Calculated properties

When the reaction N-SiH(NMe2)2* + N2H4 → N-SiH(NMe2)(NHNH2)* + HNMe2 (co-reactant's ligand exchange; following N-H* + SiH(NMe2)3 → N-SiH(NMe2)2* + HNMe2; the grafted Si is bonded to one NH of the surface) on NH₂/NH-terminated β-Si₃N₄(0001) (6.0 NH₂ nm⁻², 6.0 NH nm⁻²) (slab model with a 1.50 nm² lateral cell) is calculated with transition-state theory on r2SCAN+rVV10 (remark: this method missed its lab check on barriers; a higher saddle may lie on the way), the log rate (base 10, s⁻¹ per free site) with the gas at 1 Torr as the initial state, at 100 °C is -12.4, the log rate (base 10, s⁻¹ per free site) with the gas at 1 Torr as the initial state, at 200 °C is -9.5, the log rate (base 10, s⁻¹ per free site) with the gas at 1 Torr as the initial state, at 300 °C is -7.6, the log rate (base 10, s⁻¹ per free site) with the gas at 1 Torr as the initial state, at 400 °C is -6.2, the log10 k (s⁻¹) for barrier crossing from the adsorbed state, 100 °C is -7.6 and the log10 k (s⁻¹) for barrier crossing from the adsorbed state, 200 °C is -3.5.
We ran one-shot HSE06 on r2SCAN+rVV10 orbitals and geometries on an isolated slab with 8 metal-atom layers built from bulk P21/c HfO₂ in the (1̄01) orientation (clean surface) (remark: not checked against measurements; the k-mesh can miss a band edge) and found that its E_vac − E_VBM averaged over both surfaces is 7.64 eV, its average electron affinity (EA) of the top and bottom surfaces is 1.91 eV and its calculated band gap E_g (counting any surface states) is 5.73 eV.
We ran HSE06 ΔSCF on r2SCAN+rVV10 geometries on a Si atom (bonded to 2 N and 2 C) of intact adsorbed SiMe2(NMe2)2 on pristine AlN(101̄0) (coverage = 1.08/nm2) (remark: not checked against measurements; at best metastable, as a reacted form is lower) and found that its Si 2p3/2 BE shift vs. Si bonded to 2 N and 2 C in Me2Si(NMe2)2(g) is 1.60 eV.
We ran HSE06 on r2SCAN geometries on Sb on As's site at the antiphase boundary on (110) in AlAs (F-43m) (after sliding sideways from the ideal structure, charge 0) (remark: not checked against measurements; the reference site may not be converged) and found that its E_seg at the site nearest the fault plane, negative for binding is -0.315 eV.
We ran RPBE//rev-vdW-DF2 on Ti(CH₃)Cl* → Ti(CH₃)* + Cl* on the Si-terminated C54-TiSi₂(111) surface (remark: this method puts whole depositions too far uphill) and found that its energy of reaction with all species adsorbed separately is 0.53 eV.
We ran binary-encounter-Bethe (BEB) theory on Hartree-Fock orbitals with an ωB97M-V threshold on gaseous NC4H8 (name: the neutral radical of the pyrrolidino ligand) (remark: not checked against measurements) and found that its electron-impact TICS at 10 eV is 0.0778 Å², its electron-impact TICS at 12 eV is 0.279 Å², its electron-impact TICS at 15 eV is 1.14 Å², its electron-impact TICS at 20 eV is 3.48 Å², its electron-impact TICS at 30 eV is 7.30 Å² and its electron-impact TICS at 50 eV is 10.7 Å².
When an O atom (bonded to 1 In, 1 Ga and 1 Zn; 3.16 Å from the defect) at an O vacancy (charge +2; the missing O was bonded to 2 Ga and 2 Zn; nearest metals Ga at 2.1 Å, Zn at 2.2 Å, Zn at 2.3 Å, Ga at 2.3 Å and In at 3.4 Å) in amorphous InGaZnO4 (cooled at 3 K/ps) is calculated with HSE06 on r2SCAN geometries (remark: such values missed their lab check; a learned potential made the glass), the C_Q(¹⁷O) is 5.08 MHz.
When r-TiO₂ (rutile phase) ((110) film strained 25% of the way to the lattice of RhO2, space group Ima2, the ideal rutile cell's axes a ≤ b) is calculated with r2SCAN+rVV10 (remark: this method missed its lab check; its symmetry isn't settled; r2SCAN+rVV10 missed a lab check of how strain shifts anatase's soft mode; undoped rutile TiO2 comes out much too soft), the soft TO mode frequency for E ∥ a is 94 cm-1, the polar soft-mode frequency ω_SM along b is 94 cm-1, the soft-mode wavenumber along c is 65 cm-1, the relative contribution of the soft mode to the lattice dielectric constant along a is 0.58, the fraction of the b-axis ionic permittivity due to the soft mode is 0.58 and the soft-mode fraction of the ionic dielectric constant along c is 0.39.
We ran rev-vdW-DF2//r2SCAN+rVV10 on a neutral As atom on Si's site in clean Si(001)-(2×1) surface with Ge as the topmost atomic layer (slab model with a 2.36 nm² lateral cell) (remark: r2SCAN+rVV10 missed its lab check; may include the trapping of the dopant's carrier) and found that its E_seg, 9th → 2nd layer (negative if favorable) is -0.46 eV, its energy of the atom in the third layer between the dimer rows relative to the ninth layer is -0.16 eV, its E_seg, 9th → 3rd layer, under a dimer row (negative if favorable) is -0.27 eV, its energy of the atom in the fourth layer between the dimer rows relative to the ninth layer is -0.17 eV, its ΔE_seg (L9 → L4, sub-dimer-row site), <0 favourable is -0.30 eV and its sixth-layer segregation energy, referenced to the ninth layer, negative if favourable is -0.11 eV.
We ran transition-state theory on rev-vdW-DF2//r2SCAN+rVV10 on the reaction Si2H6(g) → SiH3* + SiH3* (dissociative adsorption; SiH3 goes to the Si atom and SiH3 to the C atom) at the two atoms of one dimer (bare Si and bare C) on hydrogen-passivated (2×1) reconstruction of the silicon (001) surface, outside the reaction site (slab model with a 2.36 nm² lateral cell) (remark: r2SCAN+rVV10 missed its lab check on barriers) and found that its log rate (base 10, s⁻¹ per free site) with the gas at 1 Torr as the initial state, at 400 °C is 1.0, its log rate (base 10, s⁻¹ per free site) with the gas at 1 Torr as the initial state, at 600 °C is 1.1, its log rate (base 10, s⁻¹ per free site) with the gas at 1 Torr as the initial state, at 800 °C is 1.3, its log rate (base 10, s⁻¹ per free site) with the gas at 1 Torr as the initial state, at 1000 °C is 1.4, its log10 k (s⁻¹) for barrier crossing from the adsorbed state, 400 °C is 8.4 and its log10 k (s⁻¹) for barrier crossing from the adsorbed state, 600 °C is 9.1.
We ran LAK on r2SCAN geometries on an O atom (bonded to 2 In and 1 Ga; 2.85 Å from the defect) at an O vacancy holding one H (charge -1; as H on metal; the missing O was bonded to 3 In and 1 Ga; nearest metals In at 1.8 Å, In at 2.4 Å, Ga at 2.6 Å, In at 3.5 Å and In at 3.6 Å) in amorphous indium gallium zinc oxide with an atomic ratio of In:Ga:Zn = 2:1:1 (remark: such values missed their lab check; a learned potential made the glass; it may ionize in a larger cell; metals trap two of the electrons, and in HSE06 such forms are almost never as stable as charge +1; includes a lasting rearrangement of the glass) and found that its C_Q(¹⁷O) is 4.52 MHz.
We ran r2SCAN on HSE06 geometries on Cu on Zn's site next to N on O's site in wurtzite ZnO (P63mc) (charge +2, spin 1, about Cs symmetry) and found that its total spin population on the Cu atoms is 0.48 electrons, its total spin population on the N atoms is 0.99 electrons, its total spin population on the O atoms is 0.45 electrons and its total spin population on the Zn atoms is 0.07 electrons.
When a neutral Sn atom on C's site in H-covered diamond(111) (simulation box cross-sectional area: 0.88 nm2) is calculated with HSE06-D3(BJ)//r2SCAN+rVV10 (remark: includes a rearrangement of the surface; its k-points omit Γ, so the gap may be too wide), the calculated gap of the thin slab with its surface states (with Sn in the third atomic layer) is 2.93 eV, the highest occupied level of the slab (with Sn in the third atomic layer, relative to vacuum) is -3.61 eV, the lowest unoccupied level of the slab (with Sn in the third atomic layer, relative to vacuum) is -0.69 eV, the calculated gap of the thin slab with its surface states (with Sn in the fourth atomic layer) is 2.94 eV, the highest occupied level of the slab (with Sn in the fourth atomic layer, relative to vacuum) is -3.68 eV and the lowest unoccupied level of the slab (with Sn in the fourth atomic layer, relative to vacuum) is -0.74 eV.
When Pd2Al3 (P-3m1) (D513 structure) is calculated with RPBE, the lattice constant a is 4.275 Å and the c is 5.236 Å. Experimentally, it has a = 4.227, c = 5.167 Å.
We ran rev-vdW-DF2 on r2SCAN+rVV10 geometries on isolated Ir atom on a suspended pristine GaSe monolayer (remark: not checked against measurements; may not be converged; a trap on the path costs more to leave; assumes that the spin changes freely; this method shows no barrier at that structure) and found that its barrier to cross the sheet from its landing position is -0.24 eV.
We ran PBEsol ΔSCF on r2SCAN+rVV10 geometries on a C atom (in C4H11OSi; bonded to 3 H and Si) of reacted SiMe3(OEt) (split into C4H11OSi (on Ru) and CH3 (on Ru)) on bare Ru(0001) slab (coverage = 0.99/nm2) (remark: not checked against measurements; other products may be lower) and found that its core-level C 1s binding-energy shift (relative to C bonded to 3 H and Si in gaseous SiMe3(OEt), after adding the adsorbate-free surface's work function) is -1.26 eV.
We ran r2SCAN+rVV10 on the band of the Si-O stretch of OH bonded to Si (mixed with the motion of the slab's own bonds; the lower in wavenumber of 2 such; one mode per cell) at the reacting site after the step O-H* + Mo(NtBu)2(NMe2)2 → O-Mo(NtBu)2(NMe2)* + HNMe2 on OH-terminated α-cristobalite SiO₂(101) with 4.9 single Si-OH groups per nm² (computational cell 1.6 nm² in area) (remark: the product may have lower forms) and found that its average bond length for the stretching mode is 1.633 Å, its Cartesian harmonic force constant k coupling the two atoms along their bond is 25.5 eV/Å² and its participation of the named motion in the band is 77 %.
When MgAl₂Si₂ (P3̄m1, No. 164) (r²SCAN geometry) is calculated with r2SCAN + Boltzmann transport with a constant relaxation time (remark: this method missed its lab check on Hall coefficients for a constant mean free path), the ordinary Hall effect (OHE) coefficient in a weak a-axis magnetic field at 295 K (negative for electrons) is -23.0 ×10⁻¹⁰ m³/C, the ordinary Hall coefficient R_0 in the low-field limit (T = 295 K, H ∥ c, negative for electrons) is -32.4 ×10⁻¹⁰ m³/C and the ordinary ⟨R_H⟩ (295 K, B → 0, orientation average) is -26.1 ×10⁻¹⁰ m³/C.
When nitrogen incorporated in place of oxygen in an amorphous In-Zn-O network (In-to-Zn ratio of 1 to 3) (site mean, E_F set to the CBM, μ values = ½E(N₂) and ½E(O₂)) is calculated with DFT-r2SCAN (remark: a learned potential made the glass; not checked against measurements, and a related check on crystals missed; a single hole may be bound too weakly), the formation energy in charge state 0 is 4.51 eV.
We ran DFT-r2SCAN on an H atom (neighbours Ga at 1.61 Å (which has 3 O), In at 2.02 Å (5 O); nearest O at 2.67 and 2.73 Å) at an O vacancy holding one H (charge +1; as H on metal; the missing O was bonded to 1 In, 2 Ga and 1 Zn; nearest metals Ga at 1.8 Å, In at 2.0 Å, Ga at 2.5 Å, Zn at 2.6 Å and Ga at 3.7 Å) in amorphous indium gallium zinc oxide with an atomic ratio of In:Ga:Zn = 1:2:1 (remark: such values missed their lab check, which had only other elements; a learned potential made the glass) and found that its ²H quadrupole coupling constant C_Q is 0.078 MHz and its EFG asymmetry parameter η is 0.12.
When an adsorbed Zr atom on Zr-terminated Zr₂Si(110) (CuAl₂ structure) (unreconstructed surface, lowest-energy termination) is calculated with DFT-PBEsol (remark: the same calculation in r2SCAN missed its lab check on pure metals' adatoms; this ideal face wouldn't be stable in equilibrium), the diffusion barrier E_m along [001] is 1.04 eV, the E_f + E_m, diffusion ∥ [001], stoichiometric, 300 °C is 2.05 eV, the barrier height for migration crosswise to [001] is 1.04 eV and the diffusion activation energy Q = E_f + E_m across [001], stoichiometric crystal at 300 °C is 2.05 eV.
We ran r2SCAN+rVV10 on an individual Ir adatom on a one-atom-thick Ru overlayer lattice-matched to its Ir(111) substrate (remark: the added element's arrangement is assumed) and found that its hcp−fcc hollow-site energy difference is -0.259 eV.
When nonstoichiometric wurtzite-type Zn₀.₆₇Mg₀.₃₃O in which 6.25% of the oxygen positions are left empty and uncompensated (σ = 0, Zn₃₂Mg₁₆O₄₅ SQS (one configuration), homogeneous P reversal, wurtzite → h-BN-like → inverted wurtzite) is calculated with HSE06 on r2SCAN+rVV10 geometries, the calculated band gap E_g (at the transition state) is 2.88 eV.
When an interstitial Y atom (Yᵢ) in diamond cubic Si (Fd3̄m, No. 227) (charge +1, spin 1, about C3v symmetry, nucleus: Si with 4 Si at 2.35 to 2.36 Å, 5.99 Å from the atom with the most spin, mean of 3 alike) is calculated with DFT-HSE06 (remark: the ground state is unsure; the isotropic part lacks core polarization), the ²⁹Si principal hyperfine coupling constant (smallest in magnitude) is -9.99 MHz, the ²⁹Si hyperfine parameter A_2 (principal values ordered by magnitude) is -10.1 MHz and the largest-magnitude principal value of the ²⁹Si hyperfine tensor is -10.6 MHz.
We ran harmonic transition-state theory on optB88-vdW//rev-vdW-DF2 on the reaction Ta((CH3)3CN)(N(CH3)2)3* → Ta((CH3)3CN)(CH3NCH2)(N(CH3)2)2* + H* on Al-terminated Al3Ta(110) precovered with 15.1 H per nm² (slab area 1.86 × 10⁻¹⁴ cm² per cell) (remark: the same calculation in rev-vdW-DF2 missed its lab check on clean surfaces' barriers; may be too fast, as any rise to the separated fragments isn't counted) and found that its log10 of the rate constant of the forward reaction in s⁻¹ at 200 °C is -4.0, its log10 of the rate constant of the forward reaction in s⁻¹ at 300 °C is -1.0, its log10 of the rate constant of the forward reaction in s⁻¹ at 400 °C is 1.0 and its base-10 logarithm of the reaction probability per incident gas molecule at 300 °C, if not blocked by the layer is -10.2.
We ran TASK on CsCl-type AgCd (remark: not checked against measurements; the lattice has imaginary phonons at 295 K in one or more functionals) and found that its Fermi surface area (both spin channels included) is 33.9 Å⁻², its mean Fermi velocity v_F is 17.2 ×10⁵ m/s and its DOS at E_F is 0.231 states/(eV atom).
When an isolated pair of neutral Fe atoms (lowest electronic state found, spin-unrestricted) is calculated with scalar-relativistic MP2 (remark: unlike r2SCAN's), the net number of unpaired spins at a separation of 0.35 Å is 0.00, the net number of unpaired spins at a separation of 0.9 Å is 4, the net number of unpaired spins at a separation of 1.2 Å is 2 and the net number of unpaired spins at a separation of 1.5 Å is 2.
We ran r2SCAN+rVV10 on WF₆(ads) on clean Al(111) (not dissociated, surface concentration 0.91E14 cm-2) (remark: this method missed its lab check; partly dissociated, with a bond stretched by over 18%; at best metastable, as a reacted form is lower in r2SCAN+rVV10) and found that its adsorption energy, negative when adsorption is favourable is -1.38 eV.
When V_Zr in monoclinic ZrO₂ (P2₁/c, No. 14) (charge state -4, free-carrier scattering neglected, defect concentration 1 × 10²⁰ cm⁻³, directionally averaged) is calculated with r2SCAN + T-matrix and Boltzmann transport (remark: this method missed its lab check on dopants that give free carriers; the defect's scattering is probably a little low; the change in the bonds probably reaches beyond the atoms calculated; the host's anharmonic force constants fit less well than usual; a lower structure may have been missed; this charge state may not be the stable one), the κ_L (300 K, boundary MFP 20 nm) is 3.98 W/mK, the κ_L (300 K, boundary MFP 100 nm) is 5.20 W/mK and the κ_L (300 K, boundary MFP 1000 nm) is 6.52 W/mK.
When the reaction Al-O + NH3 → Al-NH2 + H-O of one molecule with one Al-O bond in non-crystalline Al₂O₃ (a single typical 1.77 Å bond between the attacked Al (bound to 4 O) and the leaving O (bound to 3 Al, angles to the bond 115° and 118°)) is calculated with r2SCAN on r2SCAN+rVV10 geometries (remark: barely checked against measurements; a learned potential made the glass; other bonds change too; probably about 0.2 eV too low, to judge by coupled cluster on molecules; the search is unsure in glasses with a metal; the attacked bond doesn't fully break; a higher saddle may lie on the way), the energy of the activated complex relative to the free gas and the bare glass is 2.73 eV.
When a vacant Ga site at the As-core 90° Shockley partial dislocation in GaAs (F4̄3m, No. 216) (Burgers vector 1/6⟨112⟩, line along ⟨110⟩, glide plane (111), core structure: glide set, with the double-period reconstruction, one defect per 16.0 Å of line) is calculated with HSE06 on r2SCAN geometries (remark: not checked against measurements; includes the potential of a charged line, which depends on the cell), the ε(-1/-3) − E_VBM,bulk at the core is 0.63 eV.
We ran PBEsol (partly with r2SCAN force constants) + T-matrix and Boltzmann transport on Nb at a substitutional site (Nb_C) in cubic diamond (C) (off-centre Nb configuration, q = +1, n_def = 1 × 10^20 cm^-3, phonon–electron scattering omitted) (remark: the same calculation in r2SCAN missed its lab check on dopants that give free carriers; from a small supercell, whose images affect the defect strongly) and found that its κ_L reduction at 300 K is 81 % and its increase in thermal resistivity at 300 K is 1.9 m K/kW.